* CoSe<sub>8</sub>Zr<sub>4</sub> (C2/m): HSE06 magnetic moment 0.15 μB per atom
* HfTiCoSi2 (I-4m2): MACE-MPA-0 (machine-learned potential) atomic volume 15.7 Å3/atom
* WAsS5 (C2/c): PBEsol (remark: without LO-TO splitting) ω<sub>max</sub>(Γ) 451 cm^-1
* YPt4Ag (F-43m): PBEsol ν<sub>VRH</sub> 0.316, longitudinal sound velocity v<sub>l</sub> (polycrystalline) 4.403 km/s, polycrystalline shear wave velocity 2.282 km/s, Debye temperature from elastic wave velocities 293.6 K
* Co<sub>3</sub>FeSi<sub>2</sub> (C2/m), external pressure of 10 GPa: PBEsol+SOC near-Fermi-level density of states (DOS, window half-width ≈ 0.2 eV) 0.846 states/eV per atom, largest single-site spin moment (m<sub>max</sub>) 2.235 Bohr magnetons, magnitude of the largest atomic orbital magnetic moment 0.066 Bohr magnetons
* cubic ferroferric oxide, under uniaxial strain of +2% in the [110] direction, other dimensions fixed: MACE-MPA-0 (machine-learned potential) strain energy -15.11 meV atom⁻¹, uniaxial stress σ (positive in tension) 1.227 GPa
* SSe<sub>3</sub>TiW (C2/m), external pressure of 0.5 GPa: r²SCAN+D3(BJ) unit-cell parameter a 25.95 Å, length of lattice vector b 3.312 Å, length of lattice vector c 5.825 Å, ρ<sub>calc</sub> 6.802 g/cm3, average distance from each atom to its closest neighbor 2.482 Å, shortest center-to-vertex distance in the S coordination polyhedron 2.414 Å
* PSU (I4/mmm): N12 magnetic moment 0.62 μB per atom; vs experiment: PSU (P4/nmm): saturation moment per atom = 0.3433 μB (single crystal, 20 K, vibrating-sample magnetometry)
* Ag<sub>2</sub>O<sub>2</sub>Pd (Immm), under biaxial strain of -1% in the (010) plane: LDA strain energy 1.693 meV atom⁻¹, ⟨σ<sub>∥</sub>⟩ (tension positive) -2.225 GPa
* YCuSi (P4/nmm): PBEsol formation enthalpy -0.69 eV per atom
* Co<sub>2</sub>LiSbSe<sub>4</sub> (I-42m), under biaxial strain of -1.5% in the (001) plane: PET-OMAD-S (machine-learned potential) atomic volume 21.6 Å3/atom
* Al<sub>6</sub>As<sub>5</sub>N (R3): MACE-MPA-0 (machine-learned potential) wavenumber of the lowest-lying optical phonon at the Brillouin zone centre (negative if imaginary) 79.35 cm^-1